* AlInO3 (space group R32), uniaxial strain ε = +0.75% along [0001]: optB88-vdW volume 11 Å³ per atom
* MoCrCN (space group R3m): WC density of states within about 0.2 eV of the Fermi level 0.402 states/eV per atom, mean Fermi velocity 3.432 10⁵ m/s, spin polarisation near the Fermi level -14.27 %, largest spin moment on one atom 1.484 μB
* SnSi3Ge4 (space group P-43m): HSEsol calculated smallest direct gap 0.782 eV
* MoTaS4, isolated sheet: PBE work function 5.9 eV
* Gd2O3 (space group P-3m1), on the lattice of Y2O3: PBE0 largest spin moment on one atom 6.840 μB
* 4H-carborundum, (0001) in-plane biaxial strain of +1.5%: r2SCAN energy relative to the unstrained cell 8.648 meV/atom, mean in-plane stress, positive in tension 8.736 GPa
* zinc(II) chloride (ZnCl2) (space group P42/mnm): PBE calculated smallest direct gap 2.975 eV
* VTe2, sheet, +1% biaxial strain in its plane: HSE06 calculated band gap 0.0 eV
* PtRu3 (space group Imm2): MACE-MPA-0 (machine-learned potential) volume 14 Å³ per atom
* WO3 (space group Pm-3m), +1.6% biaxial strain in the (111) plane: PBE volume 14 Å³ per atom; vs experiment: unstrained WO3 (P21/c): volume = 13.22 Å³/atom (diffraction)
* TaLaPb2O6 (space group R-3): PBE formation energy -2.3 eV per atom
* wurtzite GaN (space group P63mc), +2.4% biaxial strain in the (11-20) plane: PET-MAD-S 1.6+D3(BJ) (machine-learned potential) volume 12 Å³ per atom; vs experiment: unstrained GaN (P63mc): volume = 11.52 Å³/atom (diffraction)
* AlIrRuTi (space group P4mm), uniaxial strain ε = -1.5% along [001]: PET-MAD-S 1.6 (machine-learned potential) lowest optical phonon at the zone centre (negative if imaginary) 130.7 cm⁻¹
* SnSiGe2 (space group P-4m2): PBE lattice constant a 4.168 Å, lattice constant c 11.84 Å, density 4.715 g/cm³, mean distance to the nearest neighbour 2.535 Å, shortest distance from Sn to its first shell of neighbours 2.634 Å, longest distance from Sn to its first shell of neighbours 2.645 Å
* lanarkite-type lead oxymolybdate, uniaxial strain ε = -2% along [010]: PBE volume 18 Å³ per atom; vs experiment: unstrained Pb2MoO5 (C2/m): volume = 17.19 Å³/atom (293 K, diffraction)
* TlLaTa2O7 (space group P4/mmm): SevenNet-l3i5 (machine-learned potential) lowest optical phonon at the zone centre (negative if imaginary) -38.50 cm⁻¹